DFT results

When ordered K$_{0.5}$Na$_{1.5}$Ra [P6$_{3}$/mmc] is calculated with isotropic Eliashberg theory in PBEsol, the isotropic Migdal–Eliashberg critical temperature is 0.0 K.
When CsBS$_{2}$ [I4/mcm] is calculated with DD-r2SCANH with spin-orbit coupling, the computed bandgap is 6.0 eV.
We ran LDA on IrSnAs [Pmn2$_{1}$] and found that its formation energy from the elements is -0.3 eV/atom.
When SiHCl [P2$_{1}$/m] is calculated with the Bethe-Salpeter equation (on r2SCAN's bands), the BSE binding energy of the lowest singlet exciton is 1.055 eV, the splitting between the lowest singlet and the lowest bright exciton is 0.000 meV, the total oscillator strength of the first bright excitonic transition is 2.52 per nm³ and the singlet–triplet energy gap ΔE$_{ST}$ is 267.6 meV.
We ran HSE06 on defect chalcopyrite mercury indium selenide and found that its computed lowest direct bandgap is 1.46 eV. Experimentally, it has a band gap of 1.58 eV (experimental column of Table 2).
When K$_{2}$TlBi$_{2}$ [Pnma] is calculated with r2SCAN+rVV10, the density ρ is 5.99 g/cm3, the E$_{hull}$ (compound itself excluded from the hull) is 29 meV atom⁻¹ and the crystal binding energy relative to isolated atoms is 2.22 eV/atom.
We ran r2SCAN on NaZnSiO₃(OH) [P2₁2₁2₁] and found that its density ρ is 3.27 g/cm3, its E$_{hull}$ (compound itself excluded from the hull) is -5 meV atom⁻¹ and its crystal binding energy relative to isolated atoms is 4.78 eV/atom.
When CaAc$_{2}$Te$_{7}$ [Cmcm] is calculated with r2SCAN+rVV10, the magnetization M is 0.0 Bohr magnetons per atom.
We ran r2SCAN+rVV10 on Na₂PtCl₆ [P2₁/c] and found that its formation energy from the elements is -1.4 eV/atom. Experimentally, Na2PtCl6 (phase not stated) has a formation enthalpy of -273.6 kcal/mol (298 K).
We ran PBE on Zr$_{4}$PdAl [I422] and found that its density ρ is 6.70 g/cm3, its E$_{hull}$ (compound itself excluded from the hull) is 37 meV atom⁻¹, its crystal binding energy relative to isolated atoms is 5.72 eV/atom and its total DOS at the Fermi energy is 1.15 per eV per atom.
We ran r2SCAN on Ta$_{4}$NiH$_{5}$ [Imm2] and found that its magnetization M is 0.0 Bohr magnetons per atom.
We ran PBEsol on B1 niobium monocarbide and found that its phonon-limited electrical resistivity at 300 K in the lowest-resistivity direction is 17.60 μΩ-cm, its ratio of the resistivity along the least conductive direction to that along the most conductive is 1.00, its electron-phonon resistivity at 77 K in the Ziman approximation is 1.89 μΩ-cm, its temperature coefficient of the phonon-limited resistivity at 300 K is 0.42 % per K, its Drude scattering time τ at 300 K is 4.8 fs and its plasma frequency (PBEsol) is 7.58 eV.
We ran PBE on TiNi$_{2}$Ga$_{2}$ [I4/mmm] and found that its formation energy from the elements is -0.3 eV/atom.
When CuScTe$_{2}$ [P3m1] is calculated with derived from a calculation of effective masses (r2SCAN on HSE06+D3's structure, without spin-orbit coupling), the r2SCAN contrast between electron and hole directions is 1.6.
When HfTaB$_{4}$ [P6/mmm] is calculated with r2SCAN, for the best-conducting or the mean polarisation (remark: above a zero of ε1 at 2.79 eV that is too damped to count), the ħω_p of the lowest plasmon (most conductive polarisation or polarisation average) is 23.07 eV.
When SrB2S4 [I422] is calculated with r2SCAN+rVV10, the formation energy from the elements is -1.1 eV/atom.
When ThZrSb [I4/mmm] is calculated with r2SCAN+rVV10, the atomic volume is 27 Å³/atom.
We ran r2SCAN+rVV10 on BaMgSiH [P4/nmm] and found that its magnetization M is 0.0 Bohr magnetons per atom.
When Li3BN2 [C2/m] is calculated with LDA, the atomic volume is 9 Å³/atom. Experiment gives Li3BN2 (P42/mnm) a volume of 9.45 Å³/atom (diffraction).
We ran r2SCAN on NaLa3Zn4I2 [R-3m] and found that its computed bandgap is 0.0 eV.
We ran PBEsol on ThAg2 [P6/mmm] and found that its formation energy from the elements is -0.2 eV/atom.
We ran r2SCAN on KPd$_{4}$P [P4/mmm] and found that its density ρ is 6.56 g/cm3, its crystal binding energy relative to isolated atoms is 3.70 eV/atom and its total DOS at the Fermi energy is 0.23 per eV per atom.
When BiZr$_{3}$F$_{15}$ [R3m] is calculated with r2SCAN, of the electrons alone, at long wavelengths, the index of refraction (n) is 1.623 and the birefringence is 0.001.
When Li$_{3}$PdH$_{3}$ [P6$_{3}$/m] is calculated with r2SCAN, the atomic volume is 12 Å³/atom.